Computed values

Al7Ni (P-6m2), (11-20) slab, 7.1 Å slab by DFT (PBEsol) → calculated energy band gap 0.00 eV
Ru2GeSi (P21), (100) surface, 14.3 Å film by DFT (PBE) → calculated energy band gap 0.00 eV; vs experiment: bulk RuSi0.5Ge0.5 (alloy, P213): band gap 0.2 eV (electrical transport)
ordered In0.2Ga0.4Al0.4As (Cm), (010) slab, 4.1 Å slab by PBE0@PBE → calculated energy band gap 3.09 eV
WTiIr2O8 (Immm), (010) surface, 9.7 Å film by DFT (PBE) → calculated energy band gap 0.00 eV
ZnO (P42/mnm), (100) surface, 11.1 Å film by HSE06@PBE (remark: doubtful: differences from other cells or methods may come from unequal k-meshes, smearings or other settings) → calculated energy band gap 2.73 eV; vs experiment: bulk ZnO (hexagonal): band gap 3.3 eV (298 K, direct, approximate)
ordered Cd0.4Zn0.6S0.8Te0.2 (R3m), (11-20) slab, 8.1 Å slab by DFT (PBE) → calculated energy band gap 1.47 eV
3R-MoSSe (R3m) by hybrid DFT (HSE06) → calculated energy band gap 1.18 eV; vs experiment: MoSSe (P3m1): band gap 1.96 eV (film, 1 layer, 13 K, scanning tunnelling spectroscopy)
Sn2Pb2RbCsO7 (P3) by PBE0@PBE → calculated energy band gap 4.67 eV
ordered Sn0.5Ge0.5O2 (P2/c) by PBE+D3(BJ) → calculated energy band gap 1.27 eV
ordered In0.5Ga0.5Se (R3m), nanosheet, number of layers: 4 by optB88-vdW → calculated energy band gap 0.57 eV
TiVO4 (Pmn21), (100) surface, 4.4 Å film by DFT (PBE) (remark: doubtful: the gap is so narrow that the bands may be crossed or inverted) → calculated energy band gap 0.11 eV
wurtzite AlP (P63mc), (11-20) surface, 11.7 Å film by HSE06@PBE → calculated energy band gap 2.62 eV; vs experiment: bulk AlP (zincblende, F-43m): band gap 2.42 eV (300 K, indirect)